At the DFT (LDA) level, a (0001)-oriented slab of Fe2Co3 (thickness ≈ 10 Å, indexed as {111} in the underlying cubic cell) (remark: not the ground state) shows an electron work function of 5.47 eV.
At the vdW-DF2 level, a free-standing 2D crystal of ordered In0.75Ga0.25Se0.75S0.25 (space group Pmc2_1) (2 layers thick) shows an E_vac − E_VBM of 5.97 eV.
At the SCAN+rVV10 level, a (100) slab of Ca2PtO4 (space group Pbam) (11.4-Å-thick slab) shows an E_vac − E_VBM of 4.42 eV.
At the MACE-MPA-0 (machine-learned potential) level, BaPdAgZn (space group R3m) (remark: without LO-TO splitting) shows a maximum zone-center phonon frequency (no LO-TO splitting) of 148 cm-1.
At the DFT-HSE06 level, YBiV2O8 (space group I-4m2) shows a calculated E_g of 4.18 eV. When Bi0.5Y0.5VO4 (alloy, I41/amd) is measured, the band gap is 2.7 eV (diffuse reflectance onset).
At the DFT-HSE06 level, a (100) slab of Hf2Rh2In (space group P4/mbm) (3.8-Å-thick slab) shows a calculated E_g of 0.00 eV.
According to DFT-r2SCAN, LaOs2Ga2C (space group P4/mmm) has an average DOS within approximately ±0.4 eV of the Fermi level of 0.458 states/eV per atom.
At the PET-OMAD-S (machine-learned potential) level, MgTaRh2 (space group I4/mmm) shows a bulk modulus B of 196 GPa.
According to DFT-PBEsol, a (101) slab of PdTl2 (space group I4/mcm) (4.4-Å-thick slab) has a surface energy per unit area of 0.67 J m⁻².
At the HISS level, a (010) slab of Ti4Mo (space group P2_1/m) (8.7-Å-thick slab) shows an average DOS within approximately ±0.2 eV of the Fermi level of 0.716 states/eV per atom.
According to PBEsol+U, a sheet of CoTeMoO6 has a maximum site-projected spin moment of 2.739 μB.
According to DFT-PBEsol, Co3NiCu3 (space group I4mm) has a net magnetization of 0.73 μB per atom.